Computed values

According to r2SCAN, orthorhombic WBe3N4 (Pmn21, orthorhombic) has a calculated VBM–CBM gap of 3.34 eV.

According to HSE06, CsTaF6 (Fm-3m) has a calculated VBM–CBM gap of 8.86 eV.

At the DD-r2SCANH level, tetragonal LiSiBO4 (I-4, tetragonal) shows a calculated VBM–CBM gap of 11.09 eV.

At the r2SCAN level, tetragonal ZnK2Cl2F2 (I4/mmm, tetragonal) shows a calculated VBM–CBM gap of 4.92 eV.

At the HSEsol level, trigonal Lu3CsO4F2 (P-3m1, trigonal) shows a calculated VBM–CBM gap of 3.76 eV.

At the r2SCANh level, trigonal CuYSe2 (P3m1, trigonal) shows a calculated VBM–CBM gap of 2.00 eV.

According to HSE06, monoclinic Lu9Sr3O15N (Pm, monoclinic) has a calculated VBM–CBM gap of 4.06 eV.

At the r2SCAN level, hollandite KMo4O8 (I4/m) shows a calculated VBM–CBM gap of 0.00 eV.

According to r2SCANh, tetragonal lithium aluminum selenide (I-42d, tetragonal) has a calculated VBM–CBM gap of 4.10 eV. Experimentally, LiAlSe2 (Pna21) has a band gap of 3.6 eV (powder, optical band gap).

At the HSE06 level, Li2MgI4 (I-42m) shows a calculated VBM–CBM gap of 4.97 eV.

At the HSE06 level, tetragonal BeCu2SiTe4 (I-4, tetragonal) shows a calculated VBM–CBM gap of 1.34 eV.

According to HSE06, monoclinic As2SeS2 (Cc, monoclinic) has a calculated VBM–CBM gap of 1.94 eV. When As2SeS2 (amorphous) is measured, the optical gap is 1.79 eV (298 K, glass; edge at 15% transmission, 0.178 cm thick (absorption about 8 cm-1), optical transmission).